Computed values

At the PET-MAD-S 1.6 (machine-learned potential) level, NaSe [R3m] shows a V/N of 26 Å^3/atom.
According to DFT-HSE06, GeSiO4 [Cmmm] has a calculated direct band gap of 5.322 eV.
According to DFT-r2SCAN, K2HfTeO6 [Fm-3m] (+2.4% uniaxial strain along [001], other dimensions held) has a frequency of the lowest Γ-point optical mode (negative values denote imaginary frequencies) of 135.6 cm⁻¹, a mean electronic dielectric constant ε_∞ of 3.895, an orientationally averaged refractive index in the long-wavelength limit of 1.974 and a birefringence (n_e − n_o) of 0.008.
According to OFR2, CsRbAu2 [P4/mmm] has a m_h* (harmonic average over directions) of 0.165 m_e.
According to GW (G0W0@r2SCAN), MgTiF6 [Fm-3m] has a calculated band gap of 9.0 eV.
According to CAM-B3LYP, Sc3In3Al2N8 [P2/m] (-2% uniaxial strain along [010]) has a calculated direct band gap of 6.371 eV.
At the PET-OMat-S (machine-learned potential) level, CsSiS3 [P-1] (-1.5% uniaxial strain along [100]) shows an E(ε) − E(0) of 1.412 meV per atom and a uniaxial stress σ (positive in tension) of -1.031 GPa.
At the CAM-B3LYP level, CsSnGaF6 [P1] (-2.4% uniaxial strain along [001]) (remark: doubtful: this method may have relaxed the cell to another structure than the given one; without LO-TO splitting) shows a highest-frequency Γ mode without LO–TO splitting of 576 cm⁻¹.
At the DFT-r2SCAN level, RbSnInF6 [P1] (remark: doubtful) shows a m_h* (harmonic average over directions) of 3.129 m_e, a Voigt–Reuss–Hill shear modulus of 11.35 GPa, an aggregate Young's modulus Y (VRH) of 28.47 GPa, a Poisson's ratio ν_H in the Hill approximation of 0.254 and a speed of sound (longitudinal, polycrystalline) of 2.734 km s⁻¹.
According to PET-OMAD-S (machine-learned potential), In4NPAs2 [P-4m2] has a stiffness matrix element C44 of 35.31 GPa, a Poisson's ratio ν_H in the Hill approximation of 0.314, an empirical-model Hv of 4.490 GPa, a speed of sound (longitudinal, polycrystalline) of 4.389 km s⁻¹, a shear sound speed (polycrystalline) of 2.284 km s⁻¹ and a Debye characteristic temperature from elastic data of 264.5 K.
At the rigid-ion Morse (force field) level, ZnSiO3 [R3c] shows a Voigt–Reuss–Hill shear modulus of 74.83 GPa, an aggregate Young's modulus Y (VRH) of 198.4 GPa, a stiffness matrix element C11 of 406.2 GPa, a stiffness matrix element C12 of 166.6 GPa, a stiffness matrix element C13 of 73.11 GPa and a stiffness matrix element C33 of 308.8 GPa.
According to DFT-r2SCAN, CaSr3S4 [P4/mmm] has a V/N of 27 Å^3/atom.
According to DFT-r2SCAN, Mg3Be2CdTe6 [Cm] has a V/N of 30 Å^3/atom.
At the N12 level, ScNi4Ga [F-43m] shows a ΔE_f of -0.5 eV per atom.
At the DFT-PBEsol level, Nb3GaC2 [P63/mmc] shows a bulk modulus K of 221 GPa.
At the DFT-PBEsol level, KCl2F [P4/mmm] (on the lattice of RbCl2F) (remark: without LO-TO splitting) shows a highest-frequency Γ mode without LO–TO splitting of 439 cm⁻¹.
According to PET-MAD-S 1.6 (machine-learned potential), calcite-type ScBO3 has an orientation-averaged phonon thermal conductivity at 300 K of 15.97 W m⁻¹ K⁻¹, a κ_lat ⊥ c at 300 K of 15.70 W m⁻¹ K⁻¹, a phonon thermal conductivity along the c-axis at 300 K of 16.51 W m⁻¹ K⁻¹ and an orientation-averaged phonon thermal conductivity at 300 K for isotopically pure material of 16.13 W m⁻¹ K⁻¹. Experiment gives it a thermal conductivity of 23 W/(m K) (along c, 300 K, absolute steady-state longitudinal heat flow).
At the PET-OMat-S (machine-learned potential) level, MnAl5 [P-62m] shows a frequency of the lowest Γ-point optical mode (negative values denote imaginary frequencies) of 115.0 cm⁻¹.
At the DFT-PBEsol level, Mg7S2Se3Te2 [R3m] shows a V/N of 27 Å^3/atom.
At the DFT-HSE06 level, In2Al3AsBi4 [R3m] shows a DOS near E_F (about ±0.2 eV) of 0.036 states/eV per atom.
According to rMS-RPBEl, MgAu3 [I4/mmm] has a V/N of 17 Å^3/atom. As measured, MgAu3 (Cmcm) has a volume of 16.92 Å³/atom (diffraction).
According to BEEF-vdW, Co3CdN [Pm-3m] has a DOS near E_F (about ±0.2 eV) of 0.910 states/eV per atom, a near-E_F spin polarization of -57.51 % and a max. atomic spin moment m_s of 1.154 μB.
According to SevenNet-0 (machine-learned potential), GeHfO4 [Cmmm] has a bulk modulus K of 206 GPa. In the lab, GeHfO4 (I41/a) shows a bulk modulus of 242 GPa.
At the DFT-HSE06 level, HfSnO4 [Cmmm] (at 6 GPa) shows a calculated direct band gap of 4.383 eV.